Simulation summary

LaY5Nb2O14 (lanthanum yttrium niobium oxide) [C2/m] by DFT (PBEsol) (remark: doubtful: it includes the strain energy of another functional's geometry) -> energy relative to the composition-weighted average of La3NbO7 and Y3NbO7 in their Cmcm forms -17.37 meV per atom
alpha-cristobalite silica by BKS (force field) -> average volume per atom 13.2 A^3/atom; vs measured: volume = 14.27 Å³/atom (diffraction)